DFT results

r²SCAN predicts that Co3NiGe4 (space group R3) has an atomic volume of 12.2 Å3/atom.
r²SCAN predicts that Ti₄Ni₁₁Pt (space group C2/m, monoclinic) has an atomic volume of 11.8 Å3/atom.
r2SCAN+rVV10 predicts that Ca₃Nb₂S₇ (space group Cmc2₁, orthorhombic) has an atomic volume of 21.8 Å3/atom.
SCAN predicts that HfO₂ (hafnium oxide) (space group R3̄, rhombohedral) has an atomic volume of 12.3 Å3/atom. When HfO2 (P21/c) is measured, the volume is 11.53 Å³/atom (diffraction).
r2SCAN+rVV10 gives Na₁₇Li₃H₂(CH₃)₂(CN₂)₈ (space group P1, triclinic) an atomic volume of 11.8 Å3/atom.
r2SCAN+U gives BiFe₂O₅ (space group Pbam, orthorhombic) an atomic volume of 12.0 Å3/atom.
r2SCANh predicts that Li₂CoO₃ (space group C2/m, monoclinic) has an atomic volume of 7.8 Å3/atom.
r²SCAN gives Na₃SbO (space group P1̄, triclinic) an atomic volume of 22.8 Å3/atom.
r2SCANh predicts that Lu₁₅MgTi₇SbO₄₀ (space group P1, triclinic) has an atomic volume of 13.8 Å3/atom.
r²SCAN gives RbW₂O₅ (space group Pnma, orthorhombic) an atomic volume of 14.9 Å3/atom.
r²SCAN predicts that Zr₄Fe₇Si (space group R3̄m, rhombohedral) has an atomic volume of 14.8 Å3/atom.
r2SCAN+rVV10 gives ThAl₄C₄ (space group I4/m, tetragonal) an atomic volume of 12.5 Å3/atom.
r²SCAN predicts that LiBa₂Sr₂AgSc₂HfO₈Te₂ (space group I4̄m2, tetragonal) has an atomic volume of 17.4 Å3/atom.
r²SCAN predicts that Bi₁₆AuZr₁₅O₅₆ (space group P1, triclinic) has an atomic volume of 14.9 Å3/atom.
r²SCAN predicts that V₅GaC₂ (space group Immm, orthorhombic) has an atomic volume of 11.3 Å3/atom.
r²SCAN gives TiRe₂C₂ (space group R3̄m, rhombohedral) an atomic volume of 11.1 Å3/atom.
r2SCAN+rVV10 gives MnW₅Se₁₂ (space group P6̄2m, hexagonal) an atomic volume of 20.6 Å3/atom.
r²SCAN predicts that VRu₃ (space group P2₁/m, monoclinic) has an atomic volume of 13.5 Å3/atom.
r²SCAN predicts that Hf₁₆Nb₁₇Ge₁₅ (space group Cm, monoclinic) has an atomic volume of 18.3 Å3/atom.
r2SCAN+rVV10 gives GeAsS₃F (space group C2/m, monoclinic) an atomic volume of 22.6 Å3/atom.
r²SCAN gives Ti₅Ta₂Si₂N₁₀ (space group P3̄m1, trigonal) an atomic volume of 10.1 Å3/atom.
r²SCAN predicts that MgVO3 (space group P-1) has an atomic volume of 10.0 Å3/atom. In the lab, MgVO3 (Cmmm) shows a volume of 13.88 Å³/atom (diffraction).
r²SCAN gives Hf4Nb2Pt6In4SnSb (space group C2) an atomic volume of 21.0 Å3/atom.
r2SCAN+rVV10 predicts that Be₃ReO₃N₂H (space group Pm, monoclinic) has an atomic volume of 7.7 Å3/atom.
r²SCAN gives Ba₃MgTiWO₉ (space group P6₃mc, hexagonal) an atomic volume of 13.8 Å3/atom.
r²SCAN gives ε-bismuth oxide (space group Pccn, orthorhombic) an atomic volume of 18.2 Å3/atom. When Bi2O3 (Pccn) is measured, the volume is 17.62 Å³/atom (293 K, diffraction).
r²SCAN predicts that MgTaNbO₆ (space group P4̄2₁m, tetragonal) has an atomic volume of 11.4 Å3/atom.
r2SCAN+rVV10 predicts that rhombohedral K₂Sn₂O₃ (space group R3̄m, rhombohedral) has an atomic volume of 20.7 Å3/atom. When K2Sn2O3 (R-3m) is measured, the volume is 21.28 Å³/atom (diffraction).
r²SCAN gives ErNi₂Al (space group P6₃/mmc, hexagonal) an atomic volume of 15.9 Å3/atom.
r2SCAN+rVV10 gives Mn₄VS₅ (space group I4/m, tetragonal) an atomic volume of 16.8 Å3/atom.
HSE gives Mg₉Ni₆Ga₄O₂₁ (space group P1̄, triclinic) an atomic volume of 9.5 Å3/atom.
r²SCAN predicts that Ti₆Si₈TeS (space group Imm2, orthorhombic) has an atomic volume of 15.6 Å3/atom.